Simulation summary

TlPd2Se3 (P-3m1) by DFT-HSE06 => theoretical direct band gap 0.67 eV, theoretical band gap with SOC 0.49 eV, theoretical direct band gap with SOC 0.61 eV
Bi₂YO₄At (P4/mmm, tetragonal) by DFT-HSE06 => theoretical direct band gap 1.85 eV, theoretical band gap with SOC 0.63 eV, theoretical direct band gap with SOC 0.63 eV
CsSrZnCl5 (C2/c) by DFT-HSE06 => theoretical direct band gap 6.19 eV, theoretical band gap with SOC 6.16 eV
Li₂GeSe₃ (Cc, monoclinic) by DFT-HSE06 => theoretical direct band gap 2.21 eV, theoretical band gap with SOC 2.15 eV
CuGeO₃ (copper germanate) (Pbam, orthorhombic) by DFT-HSE06 => theoretical direct band gap 4.03 eV; vs experimental value: CuGeO3 (dehydrated dioptase type, R-3): band gap 3.47 eV (powder, 300 K, UV-VIS reflectance)
BiCs₃O₄ (P-1, triclinic) by DFT-r2SCAN => theoretical direct band gap 2.05 eV, theoretical band gap with SOC 2.01 eV
Li₂FeHP₂O₈ (P2₁, monoclinic) by DFT-HSE06 => theoretical direct band gap 3.95 eV
K2Ca2NpO6 (C2/m) by DFT-r2SCAN => theoretical direct band gap 2.24 eV, theoretical band gap with SOC 1.91 eV
FeMg₂AmH₈ (P-3m1, trigonal) by DFT-HSE06 => theoretical direct band gap 1.24 eV
MnSO4 (Pmn21) by DFT-HSE06 => theoretical direct band gap 6.36 eV
Rb3GdO3 (C2/m) by DFT-HSE06 => theoretical direct band gap 3.39 eV
Hf3Ni4Bi2Sb2 (I-42m) by DFT-r2SCAN => theoretical direct band gap 1.09 eV, theoretical band gap with SOC 0.64 eV